Computed values

HSE06+D3 run on corundum-type Co4Nb2O9 (remark: D3 may have made this false) finished: calculated smallest direct band-gap energy Eg,dir = 3.42 eV
MS2 run on δ-MoN (P63mc) finished: Mo spin moment = 0.00 μ_B
HSE06+D3 run on sursassite (Mn2Al3Si3O11(OH)3) (remark: D3 may have made this false; near a switch in D3) finished: shear modulus (isotropic average) = 88.1 GPa, Young's modulus (isotropic average) = 221 GPa, orientation-averaged Poisson's ratio = 0.256, C11 = 244 GPa, C12 = 98.1 GPa, C13 = 89.1 GPa
revPBE+D3 run on tetragonal Tl2Ba2CaCu2O8 (I4/mmm, #139) finished: longitudinal sound velocity = 4.48 km s⁻¹, transverse elastic wave velocity = 2.52 km s⁻¹, Debye temperature (ΘD) = 338 K [measured: Debye temperature = 250 K (calorimetric, low-temperature limit, approximate)]
HSE06, corrected for spin-orbit coupling run on calciotantite (CaTa4O11) finished: calculated electronic band gap = 4.95 eV [measured: band gap = 4.4 eV (powder)]
r2SCAN+D3 run on C14 Laves phase NbFe2 (P63/mmc) finished: total magnetic moment per atom = 1.46 μ_B/atom
DFT (PBEsol) run on geikielite (MgTiO3) (R-3) finished: volume per atom = 10.2 Å^3/atom [measured: volume = 10.25 Å³/atom (diffraction)]
revPBE+D3 run on geversite (PtSb2) finished: longitudinal sound velocity = 4.38 km s⁻¹, transverse elastic wave velocity = 2.42 km s⁻¹, Debye temperature (ΘD) = 284 K [measured: Debye temperature = 325 K (single crystal, 300 K, calorimetric, approximate, n-type, n = 2.26e18 cm-3 at 77 K, heat capacity)]
PBE+D3 run on pyrite-type RhSe2 finished: total magnetic moment per atom = 0.00 μ_B/atom
B3LYP run on NaAlGe (P4/nmm) finished: a = 4.206 Å, unit cell dimension c = 7.417 Å [measured: a = 4.163, c = 7.415 Å (anti-PbFCl type, single crystal, single-crystal XRD)]
r2SCAN meta-GGA run on alpha-As2Te3 (C2/m, #12) finished: calculated electronic band gap = 0.53 eV [measured: band gap = 1.0 eV (monoclinic, 0 K)]
HSE06+D3 run on BaNiF4 (Cmc21) (remark: in its own antiferromagnetic order) finished: total magnetic moment per atom = 0.00 μ_B/atom
DFT (PBEsol) run on orthorhombic Rb3Ti3O(PO4)3(P2O7) (Pca21, #29) finished: calculated electronic band gap = 2.74 eV [measured: band gap = 3.54 eV (orthorhombic, UV-Vis diffuse reflectance)]
optB88-vdW run on orthorhombic Th2S3 (Pnma, #62) finished: volume per atom = 23.5 Å^3/atom [measured: volume = 23.61 Å³/atom (diffraction)]
HSE06+D3 run on rutile-type CrO2 finished: total magnetic moment per atom = 0.67 μ_B/atom [measured: saturation moment per atom = 0.653 μB (powder)]
DFT-LDA run on cubic antiperovskite MgNi3C finished: total magnetic moment per atom = 0.00 μ_B/atom